Simulation summary

compound & space group & case & expt. & method & remark & result \\
\hline
delta-GaSe & P63mc & - & volume 24.41 Å³/atom (diffraction) & LDA & - & volume 24 Å3/atom \\
Ga2AlPAs2 & Cm & +2% biaxial strain in the (001) plane, other dimensions held & - & HSE06@PBE & - & computed minimum vertical band gap 1.738 eV \\
Ni4SiV3 & Pm & - & - & GGA-PBEsol & - & E_form -0.3 eV atom⁻¹ \\
ZrS2 & - & two-dimensional structure & - & GGA-PBE & - & electron affinity χ 5.3 eV \\
YHf2Zr & P-6m2 & - & - & vdW-DF-C09 & - & volume 24 Å3/atom \\
VWSi4 & C2/m & +3% uniaxial strain parallel to [010] & - & SevenNet-0 (machine-learned potential) & - & strain energy 5.826 meV/atom; σ_uniaxial (tensile > 0) 4.609 GPa \\
InAlO3 & P63/mmc & on the lattice of InGaO3 & - & PET-MAD-S 1.6 (machine-learned potential) & - & compression modulus 161 GPa \\
Ca3GeSe4 & Pmmm & - & - & MACE-MPA-0 (machine-learned potential) & - & compression modulus 50 GPa \\
α-Ti & - & (0001) plane strained biaxially by +1.6% & - & PET-MAD-S 1.6 (machine-learned potential) & - & lowest optical phonon frequency at Γ (imaginary shown as negative) 113.0 cm⁻¹ \\
Sn2Si4C3Ge3 & P3m1 & (0001) plane strained biaxially by +1.2% & - & rev-vdW-DF2 & - & average DOS within approximately ±0.4 eV of the Fermi level 0.177 states/eV per atom; strain energy 2.196 meV/atom \\
1T-PtSe2 & - & - & a = 3.72, c = 5.06 Å (CdI2 type (C6)), density 9.53 g/cm³ & PBE+D3(BJ) & - & length of lattice vector a 3.773 Å; c lattice constant 4.810 Å; volumetric mass density 9.886 g/cc; average nearest-neighbor distance ⟨dNN⟩ 2.526 Å \\
Pd3PtGe2Si2 & Pm & using the Pd3NiGe2Si2 cell parameters & - & GGA-PBE & - & average nearest-neighbor distance ⟨dNN⟩ 2.455 Å; ⟨d⟩ from the Pt site to its 6 NNs 2.523 Å \\
In2TaVO8 & Amm2 & -1.2% uniaxial strain along [010] & - & GGA-PBEsol & - & strain energy 0.845 meV/atom; σ_uniaxial (tensile > 0) -1.542 GPa \\
Hg2SeTe & P3m1 & +1% uniaxial strain parallel to [11-20] & - & GGA-PBEsol & doubtful: the gap is so narrow that the bands may be crossed or inverted & computed minimum vertical band gap 0.025 eV \\
CdS & P6_3mc & +3.6% [11-20]/[1-100] shear strain & - & CHGNet 0.3.0 (machine-learned potential) & - & strain energy 1.057 meV/atom; σ_shear 0.313 GPa \\
Ba3ZrTi2O9 & Cmm2 & +1.6% equibiaxial strain in (100), other strain components zero & - & GGA-PBEsol & - & CBM effective mass 0.64 m0 \\
Ag2SeTe & R-3m & - & - & GGA-PBE & - & average DOS within approximately ±0.2 eV of the Fermi level 0.523 states/eV per atom; average band velocity magnitude at EF 7.338 10⁵ m/s \\
Zn2HfSnO6 & R3 & +2.4% biaxial strain in the (11-20) plane, other dimensions held & - & GGA-PBEsol & - & CBM effective mass 0.29 m0 \\
Cd5SSe4 & Immm & - & - & GGA-PBEsol & - & volume 22 Å3/atom \\
CoFeN2 & P-4m2 & - & - & PET-OMat-S (machine-learned potential) & - & elastic stiffness coefficient c44 54.91 GPa; ν (Hill average) 0.412; speed of sound (longitudinal, polycrystalline) 7.205 km/s; polycrystalline transverse sound velocity 2.789 km/s; θD^el 444.3 K \\
HfZrTi2NbN5 & Imm2 & +1% uniaxial strain parallel to [010] & - & r²SCAN & - & average DOS within approximately ±0.2 eV of the Fermi level 0.402 states/eV per atom; strain energy 1.700 meV/atom; σ_uniaxial (tensile > 0) 5.388 GPa \\
Mg2PdZn & P4/mmm & -0.5% uniaxial strain along [001] & - & GGA-PBE & - & average DOS within approximately ±0.2 eV of the Fermi level 0.306 states/eV per atom; strain energy 0.088 meV/atom; σ_uniaxial (tensile > 0) -0.313 GPa \\
Tl3Ga3S2Se4 & - & sheet & - & GGA-PBEsol & - & average nearest-neighbor distance ⟨dNN⟩ 2.461 Å; thickness between the outermost atoms 5.256 Å; length of lattice vector a 3.826 Å; length of lattice vector b 20.09 Å; ⟨d⟩ from the Tl site to its 4 NNs 2.677 Å \\
In5GaP6 & P-4m2 & - & - & PET-MAD-S 1.6+D3(BJ) (machine-learned potential) & - & elastic stiffness coefficient c44 44.93 GPa; ν (Hill average) 0.292; empirically predicted hardness HV 5.012 GPa; speed of sound (longitudinal, polycrystalline) 4.901 km/s; polycrystalline transverse sound velocity 2.656 km/s; θD^el 304.2 K \\